When Zr3HfCu2 (P4/mmm) is calculated with DFT-PBEsol, the volume is 18.4 Å³/atom. We ran DFT-PBEsol on ZnGeO3 ilmenite (biaxially strained by -2.4% in the (0001) plane) (remark: without LO-TO splitting) and found that its top optical phonon is 704 cm-1. When tetragonal LiCd2AlSe4 (lithium cadmium aluminum selenide) (No. 121) is calculated with DFT-r2SCAN, the volume is 26.0 Å³/atom. We ran DFT-r2SCAN on KCo2As2 (I4/mmm) and found that its energy of formation is -0.39 eV/atom. When cubic Ba6GeO8 (No. 225) is calculated with PET-OMat-S+D3(BJ) (machine-learned potential), the longitudinal speed of sound in a polycrystal is 4.855 km/s, the transverse speed of sound in a polycrystal is 2.706 km/s and the elastic Debye temperature is 327.1 K. We ran DFT-PBEsol on tetragonal Sc-Pd-Ru compound Sc3Pd2Ru (No. 123) and found that its elastic constant C33 is 151.3 GPa, its elastic constant C44 is 53.35 GPa, its Drude plasma energy (mean over directions) is 5.018 eV, its Drude plasma energy (in the basal plane) is 4.541 eV, its Drude plasma energy (along c) is 5.857 eV and its resistivity times mean free path, ρλ (mean over directions) is 11.16 10⁻¹⁶ Ω m². When monoclinic Ba2CaPbSe4 (barium calcium lead selenide) (No. 10) is calculated with DFT-PBEsol, the shear modulus (Hill average) is 25.00 GPa, the Young's modulus (Hill average) is 63.44 GPa, the Poisson's ratio (Hill average) is 0.269, the longitudinal speed of sound in a polycrystal is 3.748 km/s and the transverse speed of sound in a polycrystal is 2.107 km/s. Experiment gives unstrained TiCo2Al (Fm-3m) a saturation moment per atom of 0.1875 μB (5 K, SQUID magnetometry). When Heusler TiCo2Al (ε_[110] = +1%, uniaxial) is calculated with vdW-DF-cx, the net moment is 0.24 μB/atom. When cubic Zr6PdSb (zirconium palladium antimonide) (No. 200) (at the lattice parameters of Ti6PdSb) is calculated with DFT-PBEsol (remark: doubtful), the density of states within about 0.2 eV of the Fermi level is 0.526 states/eV per atom. When monoclinic Ca4TaNbAs6 (calcium tantalum niobium arsenide) (No. 5) is calculated with optB88-vdW, the density of states within about 0.4 eV of the Fermi level is 0.204 states/eV per atom. When monoclinic Pt6SiGe3 (No. 12) is calculated with DFT-PBEsol, the bulk modulus is 200 GPa. When trigonal Pt-Cu-Al compound Pt3CuAl2 (No. 156) (biaxially strained by +3.6% in the (0001) plane) is calculated with EAM (force field) (remark: doubtful: it relaxed to a cell whose proportions differ from the given one's by over 8%), the lowest optical phonon at the zone centre (negative if imaginary) is 36.60 cm⁻¹.